r2SCAN predicts that Hf5Si3N (space group P63/mcm) has an atomic volume of 16.2 Å^3/atom.

Measurements on SiP (Cmc21) find a volume of 20.64 Å³/atom (293 K, diffraction). r2SCAN+rVV10 gives orthorhombic silicon phosphide an atomic volume of 20.7 Å^3/atom.

r2SCAN predicts that a dilute O solute in Nb10C7 (space group C2/m) has an enthalpy of solution of O substituting for C of -3.68 eV, an enthalpy of solution of O substituting for C at the solubility limit of 0.48 eV and an O_C defect relaxation volume ΔV_rel of -1.5 Å^3.

r2SCAN gives Gd16Bi15SbO48 (space group R3, #146) a rigidity modulus of 35 GPa and a Young's modulus of 90 GPa.

the study of a defect in DD-RSH-CAM (with r2SCAN's lattice and size correction) gives interstitial Nb in LiNb3O8 (space group P21/c) a depth of the defect donor level below the conduction band edge (DD-RSH-CAM functional) of 0.97 eV, a defect acceptor ionization energy EA − EV from DD-RSH-CAM of 4.91 eV and a DD-RSH-CAM depth of the defect's deepest level from the nearer band edge of 1.95 eV.

r2SCAN+rVV10 gives HgCdTeSe (space group Cc, #9) a rigidity modulus of 13 GPa and a Young's modulus of 37 GPa.

r2SCAN+rVV10 predicts that BaCr2O4(001) surface (space group P21/m, #11) has an E_vac − E_VBM of 0.97 eV.

r2SCAN gives Nd3Ni6Ga2 (space group Im-3m) an atomic volume of 16.6 Å^3/atom.